First-principles data

Formula & Symmetry & Case & Method & Remark & Result & measured \\
\hline
zinc silicon phosphide (ZnSiP₂) & Pna2₁, #33 & - & the study of doping limits (r²SCAN, against HSE06's band edges) & - & p-type Fermi-level pinning energy above the valence-band maximum -0.15 eV; n-type doping limit below the CBM 0.26 eV; larger of the doping-limit offsets EC − E_lim(n) and E_lim(p) − EV 0.26 eV & - \\
calcium thiosilicate (Ca₂SiS₄) & Pnma, #62 & - & r2SCAN meta-GGA & - & ρ_calc 2.27 g/cm3; ΔE vs. competing phases -40 meV atom⁻¹; crystal binding energy relative to isolated atoms 4.72 eV/atom & - \\
Zr-Nb-Sn compound Zr₁₁NbSn₆ & P3̄1m, #162 & - & r2SCAN meta-GGA & - & V/N 21.8 Å3/atom & - \\
Ta3W4C3 & P-3m1 & - & r2SCAN meta-GGA & - & V/N 13.4 Å3/atom & - \\
K2NiF4-type dicalcium silicate & - & - & HSE06 hybrid DFT & - & calculated energy gap 6.12 eV & - \\
BaTiTeO6 & P312 & - & r2SCAN meta-GGA & - & ΔEf -2.48 eV/atom & - \\
arsenopyrite-type cobalt diantimonide & - & - & r2SCAN meta-GGA & - & ρ_calc 8.33 g/cm3; ΔE vs. competing phases 42 meV atom⁻¹; crystal binding energy relative to isolated atoms 3.36 eV/atom; density of states at the Fermi level 0.18 per eV per atom & density 8.34 g/cm³ (300 K) \\
Bi14PdBr16 & P-1 & (101) surface & r²SCAN+rVV10 & - & surface energy 0.22 J/m^2 & - \\
calcium ruthenium germanide (CaRu₂Ge₂) & P4/nmm, #129 & - & r2SCAN meta-GGA & - & average vacancy-set energy 1.02 eV & - \\
polonium dioxide (PoO₂) & Fm3̄m, #225 & - & r²SCAN+U & - & ΔEf -1.12 eV/atom & formation enthalpy -60 kcal/mol (298 K) \\
MnAu₂TeO₆ & C2, #5 & - & r²SCAN+U & - & V/N 14.1 Å3/atom & - \\
Ga₅IrSi₃O₁₅ & P2₁/m, #11 & - & HSEsol & - & calculated minimum direct band gap 3.04 eV; calculated band gap with SOC 2.77 eV; ρ_calc 5.34 g/cm3; ΔE vs. competing phases 52 meV atom⁻¹ & - \\
normal spinel magnesium orthostannate & Fd3̄m, #227 & - & HSEsol & - & net spin moment 0.00 μB per atom & - \\
vanadium manganese boride (V₂MnB₂) & P4/mbm, #127 & - & r2SCAN meta-GGA & - & ΔEf -0.69 eV/atom & - \\
bismuth (Bi) & Fmmm, #69 & - & optB86b-vdW & - & net spin moment 0.00 μB per atom & - \\
NaCu₂SbS₄ & I4̄, #82 & (100) surface & r²SCAN+rVV10 & - & surface energy 0.48 J/m^2 & - \\
calcium aluminum selenide (CaAl₂Se₄) & I4̄, #82 & - & r²SCAN+rVV10 & - & ΔEf -1.35 eV/atom & - \\
zinc iron aluminum oxide (Zn₄FeAlO₇) & P2/m, #10 & - & r²SCAN+U & - & net spin moment 0.00 μB per atom & - \\
B6O & R-3m & - & r2SCAN meta-GGA & - & V/N 7.3 Å3/atom & volume 7.34 Å³/atom (diffraction) \\
WB & Pnma & (001) surface, slab: large & r2SCAN meta-GGA & - & H₂O adsorption energy using the regularized-restored SCAN (r²SCAN) functional -0.96 eV & - \\
Na₂(NH₃)H₂ & Cm, #8 & (001) surface & r²SCAN+rVV10 & - & surface energy 0.26 J/m^2 & - \\
barium samarium oxide (BaSm₂O₄) & Pnma, #62 & - & a calculation of effective masses (r²SCAN on HSE06's structure, without spin-orbit coupling) & - & m*_DOS,e 0.74 m0; density of states effective mass of holes mdh 3.75 m0; average hole effective mass 4.13 m0; smallest splitting between the lowest and next conduction bands near the conduction band minimum 0.37 eV; effective electron mass mn* in the direction of lowest mass 0.45 m0; m*e along the heaviest axis 1.11 m0 & - \\
Be₂SiC₂ & P4̄m2, #115 & - & r2SCAN meta-GGA & - & ΔEf -0.25 eV/atom & - \\
barium copper antimonide (BaCuSb) & P6₃/mmc, #194 & elements: metals & r2SCAN meta-GGA & another defect is cheaper & minimum anti-site pair energy 2.44 eV & - \\